First-principles data

PET-MAD-S 1.6 (machine-learned potential) run on Hg4ZnTe5 [I-4m2, tetragonal] finished: average volume per atom = 34.0 A^3/atom
LDA run on Na4PNF2 [P3m1, trigonal], external pressure of 6 GPa finished: average volume per atom = 13.2 A^3/atom
GGA-PBEsol run on AlGaP2 [P-4m2, tetragonal], -1% (001) biaxial strain finished: average volume per atom = 20.1 A^3/atom
PET-OMAD-S (machine-learned potential) run on CoCuSi2 [Pmc2_1, orthorhombic], +1.5% (001) biaxial strain finished: average volume per atom = 12.4 A^3/atom
GGA-PBE run on zinc-blende InP [F-43m], -1.2% biaxial strain in the (110) plane finished: average volume per atom = 25.9 A^3/atom; vs experiment: unstrained InP (F-43m): volume 25.03 Å³/atom (diffraction)
PBE+D3(BJ) run on alpha-HgI2 [P4_2/nmc, tetragonal], +2.4% (001) biaxial strain finished: average volume per atom = 40.5 A^3/atom; vs experiment: unstrained HgI2 (P42/nmc): volume 39.46 Å³/atom (diffraction)
PET-MAD-S 1.6 (machine-learned potential) run on LiNiH2 [P4/mmm, tetragonal], external pressure of 10 GPa finished: average volume per atom = 6.4 A^3/atom
GGA-PBE run on InN [P6_3/mmc, hexagonal] finished: average volume per atom = 13.5 A^3/atom; vs experiment: InN (P63mc): volume 15.39 Å³/atom (diffraction)
GGA-PBE run on Cu7In3 [C2], -1% uniaxial strain along [010] finished: average volume per atom = 15.0 A^3/atom; vs experiment: unstrained Cu7In3 (P-1): volume 14.67 Å³/atom (diffraction)
rev-vdW-DF2 run on WTiMo2S8 [Pm, monoclinic] finished: average volume per atom = 18.3 A^3/atom
r²SCAN run on YLuSi2O7 [C2, monoclinic], uniaxial [001] strain of +0.8% finished: average volume per atom = 12.8 A^3/atom
PET-MAD-S 1.6 (machine-learned potential) run on Bi2TaS3 [P-3m1, trigonal], external pressure of 1 GPa (remark: doubtful: it relaxed to a cell whose proportions differ from the given one's by over 8%) finished: average volume per atom = 21.5 A^3/atom
GGA-PBEsol run on Cd2LiGe [F-43m, cubic], external pressure of 4.5 GPa finished: average volume per atom = 17.6 A^3/atom
LDA run on rocksalt LaN finished: average volume per atom = 18.0 A^3/atom; vs experiment: volume 18.30 Å³/atom (diffraction)
r²SCAN run on geikielite (MgTiO3) [R-3] finished: average volume per atom = 10.2 A^3/atom; vs experiment: volume 10.25 Å³/atom (diffraction)
GGA-PBE run on Ta3Sn [Pm-3m, cubic] finished: average volume per atom = 19.0 A^3/atom; vs experiment: Ta3Sn (Pm-3n): volume 18.36 Å³/atom (diffraction)
GGA-PBEsol run on Ta3Nb3C2N4 [Cm], at 2.5 GPa finished: average volume per atom = 10.5 A^3/atom
GFN1-xTB (tight binding) run on Al2PAs [Pmn2_1, orthorhombic], +1.6% (001) biaxial strain finished: average volume per atom = 21.9 A^3/atom
GFN1-xTB (tight binding) run on GeSi3 [P21/m], at 1.5 GPa finished: average volume per atom = 22.1 A^3/atom
PBE+D3(BJ) run on Sb2PI [P3m1], at 3 GPa finished: average volume per atom = 25.8 A^3/atom
PET-OMat-S (machine-learned potential) run on MgCdAsCl [P3m1, trigonal] finished: average volume per atom = 29.3 A^3/atom
GGA-PBE run on TiTaSiGe [Pmmm, orthorhombic], +1% (001) biaxial strain finished: average volume per atom = 16.1 A^3/atom
MS2 run on In2GaPAs2 [Imm2, orthorhombic] finished: average volume per atom = 25.5 A^3/atom
GGA-PBEsol run on Ni3Cu4 [C2/m, monoclinic] finished: average volume per atom = 10.9 A^3/atom